Simulation summary

Compound  Symmetry  System  experiment  Theory  Remark  Formation enthalpy [eV per atom]
hexagonal titanium disulfide (TiS2)  P63/mmc  -  TiS2 (P-3m1): formation enthalpy = -407 kJ/mol (powder, thermochemical tables of Kubaschewski et al.)  rev-vdW-DF2  -  -1.32
hexagonal FeNb6Sb2  P-62m  -  -  MACE-MPA-0 (machine-learned potential)  -  -0.13
monoclinic AlGaIn4As6  Cm  -  -  GGA-PBEsol  -  -0.24
monoclinic C10H8N2S2  P21/c  -  -  MS0  doubtful: it includes the strain energy of another functional's geometry  -0.06
tetragonal PdRh4La2As3  P-4m2  -  -  HSE06 hybrid DFT  doubtful: it includes the strain energy of another functional's geometry  -1.08
orthorhombic Co5FeNi6  Immm  -  -  GGA-PBEsol  -  0.13
orthorhombic In3GaZn2Ba6  Immm  -  -  HSE06 hybrid DFT  -  -0.32
rhombohedral CuLa2Ba  R-3m  -  -  r2SCAN meta-GGA  -  0.13
orthorhombic Pb2SeTe  Pmn21  -  -  HSE06 hybrid DFT  doubtful: it includes the strain energy of another functional's geometry  -0.52
tetragonal Ga3TiZr2  P4/mmm  -  -  r2SCAN meta-GGA  -  -0.46
MnPd2  C2/m  -  -  AM05  doubtful: it includes the strain energy of another functional's geometry  -0.16
monoclinic Al2B4SbAs5  Cm  -  -  HSE06 hybrid DFT  doubtful: it includes the strain energy of another functional's geometry  0.01
orthorhombic NbTa3Si2  Cmcm  -  -  GGA-PBEsol  -  -0.61
rhombohedral FeY6O12  R-3  -  -  GGA-PBEsol  -  -3.10
Ca4BiS2Cl  I4/mmm  -  -  HSE06 hybrid DFT  -  -1.83
monoclinic Cd2ZnBe2SSe4  Cm  P1-type order, 50% pairs of dissimilar atoms  -  GGA-PBEsol  -  -0.65
cubic Mo5Zr3  Im-3m  -  -  GGA-PBEsol  -  0.05
SrCdH4F8  F222  -  -  HSE06 hybrid DFT  -  -2.35
CaPdGa2Ge  I4mm  -  -  GGA-PBEsol  -  -0.63
La2CoN3  Immm  -  -  GGA-PBEsol  -  -0.99
rhombohedral SnZrTiS6  R-3  R-3-type order, 0% pairs of dissimilar atoms  -  rev-vdW-DF2  -  -1.17
SrAu3  R-3m  -  -  PET-OMat-S (machine-learned potential)  -  -0.56
rhombohedral InScSe2  R3m  -  -  GGA-PBEsol  -  -1.17
orthorhombic Ga6Pd2Ni2Ca  Amm2  -  -  r²SCAN-L  doubtful: it includes the strain energy of another functional's geometry  -0.48
monoclinic Pt2Pd4La2Si  C2/m  -  -  GGA-PBEsol  -  -0.90
Mg4Co2NiZn  R-3m  -  -  SevenNet-l3i5 (machine-learned potential)  -  0.04
tetragonal Ni2KTe2  I4/mmm  -  -  GGA-PBEsol  -  -0.38
rhombohedral Pb6Si3C  R3m  -  -  rMS-RPBEl  doubtful: it includes the strain energy of another functional's geometry  0.73
RuAgCo  Pmm2  -  -  r²SCAN-L  doubtful: it includes the strain energy of another functional's geometry  0.43
BaSiSb2O8  C2/m  -  -  GGA-PBEsol  -  -1.94
cubic KCdF3  Pm-3m  -  -  GGA-PBEsol  -  -2.39
tetragonal Cu2LaO4  I41/a  -  -  SevenNet-l3i5 (machine-learned potential)  -  -1.65